DFT results

Crystal & Symmetry & System & Theory & Remark & Result & expt. \\
\hline
PbSrZr2O6 & Amm2 & - & vdW-DF2 & doubtful & direction-averaged hole mass m_h (harmonic mean) 1.716 m_e & - \\
SmSbTe & P4/nmm, tetragonal & under biaxial strain of +3% in the (110) plane & MACE-MPA-0 (machine-learned potential) & - & average volume per atom 31.0 Å³/atom & - \\
CsCu2Br3 & Cmcm & - & DFT-PBEsol & - & direction-averaged hole mass m_h (harmonic mean) 1.562 m_e & - \\
w-BN & P63mc & - & HSE06@PBE & - & calculated smallest direct gap 9.985 eV & BN (hexagonal (layered), P63/mmc): smallest direct gap 6.42 eV (film, 300 K, photocurrent excitation spectroscopy) \\
GeSi2N4 & P21/m, monoclinic & - & DFT-PBE & - & shortest Si–neighbor distance in the first coordination shell 1.740 angstrom; longest Si–neighbour distance in the first coordination sphere 1.762 angstrom & - \\
Y2AlBN4 & Pm, monoclinic & - & HSE06@PBE & - & calculated smallest direct gap 1.656 eV & - \\
C14 Laves phase TiFe2 & P63/mmc, hexagonal & - & DFT-PBEsol & doubtful & average volume per atom 11.8 Å³/atom & volume 12.89 Å³/atom (diffraction) \\
ordered Ta0.5Nb0.5Co3 & P4/mmm, tetragonal & -1% [100] uniaxial strain & DFT-PBE & - & density of states within about 0.2 eV of the Fermi energy 0.915 states/eV per atom & - \\
iron sesquioxide & R-3c, rhombohedral & under biaxial strain of +1.6% in the (0001) plane & DFT-PBEsol & doubtful: the run may have ended in a false, metastable or unconverged electronic or spin state & calculated energy band gap 0.00 eV & Fe2O3 (hematite, R-3c): band gap 2.1 eV (n-type) \\
AgLi & P4/mmm, tetragonal & - & PET-OMat-S (machine-learned potential) & - & formation energy from the elements -0.23 eV per atom & - \\
InGaAlAs3 & P3m1 & - & r²SCAN+D3(BJ) & - & calculated smallest direct gap 0.451 eV & - \\
ordered Hf0.5Ti0.5MoN2 & Pmm2, orthorhombic & - & SevenNet-0 (machine-learned potential) & - & bulk modulus B 290 GPa & - \\